Computed values

Measurements on unstrained K2PtBr4 (P4/mmm) find a highest zone-centre phonon of 232 cm⁻¹ (powder, far-infrared transmission). When potassium tetrabromoplatinate(II) (K$_2$PtBr$_4$) [P4/mmm] (+2.4% biaxial strain in the (001) plane, other dimensions held) is calculated with PET-OMat-S (machine-learned potential) (remark: without LO-TO splitting), the highest Γ-point phonon frequency is 218 1/cm.
When ZrFe$_2$BaO$_6$ [P4/mmm] is calculated with LAK, the theoretical band gap is 0.00 eV.
We ran r2SCAN meta-GGA on HfTi3Si4 [Pm] (+2.4% uniaxial strain along [001], other dimensions held) and found that its D(E) averaged from about 0.2 eV below to about 0.2 eV above E$_F$ is 0.271 states/eV per atom.
We ran HSE06@PBE on ordered Ta$_{0.5}$Nb$_{0.5}$N [Imm2] (+3% biaxial strain in the (001) plane) and found that its theoretical minimum vertical band gap is 0.981 eV.
When GaInCu$_2$O$_4$ [P$\bar{3}$m1] is calculated with HSEsol, the theoretical minimum vertical band gap is 2.677 eV.
Measurements on AlAs (cubic, F-43m) at ambient pressure find a smallest direct gap of 2.95 eV. When aluminum arsenide (AlAs) (at 6 GPa) is calculated with PBE+D3(BJ), the theoretical minimum vertical band gap is 2.561 eV.
When V$_2$Se$_5$ [I4/mmm] is calculated with r2SCAN meta-GGA, the mass density is 3.450 g cm⁻³, the average nearest-neighbor distance is 2.318 Å, the a-axis length is 6.444 Å, the unit-cell parameter c is 11.52 Å and the average nearest-neighbor distance at the 2-coordinate Se site is 2.341 Å.
We ran DFT (PBEsol) on Zr$_2$LaNaO$_6$ [Imm2] (+3.6% biaxial strain in the (001) plane) and found that its lowest zone-center optical phonon frequency (negative if imaginary) is -47.45 1/cm.
When Sn$_2$CaSrO$_6$ [P4/mmm] is calculated with TPSS (remark: doubtful: it includes the strain energy of another functional's geometry), the enthalpy of formation is -2.27 eV/atom.
Experimentally, unstrained MgTi2O5 (pseudobrookite, Cmcm) has a band gap of 3.4 eV. When karrooite (magnesium dititanate) (+2% biaxial strain in the (100) plane, other dimensions held) is calculated with GFN1-xTB (tight binding), the theoretical band gap is 1.84 eV.
When AlGaB$_2$N$_4$ [P3m1] (+0.75% biaxial strain in the (0001) plane) is calculated with DFT (PBEsol), the direction-averaged hole mass m$_h$ (harmonic mean) is 1.109 m_0, the strain energy is 1.546 meV atom⁻¹ and the mean in-plane normal stress in the tension-positive convention is 4.165 GPa.
Experiment gives unstrained SrRuO3 (perovskite, Pnma) an ordered moment of 1.4 μB (for Ru, neutron diffraction). When tetragonal perovskite SRO [I4/mcm] (-2% biaxial strain in the (001) plane) is calculated with r2SCAN meta-GGA, the D(E) averaged from about 0.2 eV below to about 0.2 eV above E$_F$ is 0.249 states/eV per atom, the spin polarisation near the Fermi level is -84.52 %, the largest on-site spin moment is 1.434 μB, the strain energy is 10.51 meV atom⁻¹ and the mean in-plane normal stress in the tension-positive convention is -6.681 GPa.
We ran TPSS on In$_3$NPAs [Cm] and found that its D(E) averaged from about 0.4 eV below to about 0.4 eV above E$_F$ is 0.140 states/eV per atom.
When unstrained Hf (P63/mmc) is measured, the volume is 22.38 Å³/atom (diffraction). When hcp Hf [P63/mmc] (+1% uniaxial strain along [11-20]) is calculated with r2SCAN meta-GGA, the atomic volume is 22.3 Å^3/atom.
We ran BLYP on niobium nitride (NbN) [P6$_3$mc] (at 6 GPa) and found that its D(E) averaged from about 0.2 eV below to about 0.2 eV above E$_F$ is 0.304 states/eV per atom and its avg. Fermi velocity v$_F$ is 3.184 10⁵ m/s.
We ran PBE+D3(BJ) on Zr$_3$HfS$_2$Se$_6$ [Pm] (+3% uniaxial strain along [010]) and found that its strain energy is 7.087 meV atom⁻¹ and its longitudinal stress in uniaxial tension (+) or compression (−) is 3.151 GPa.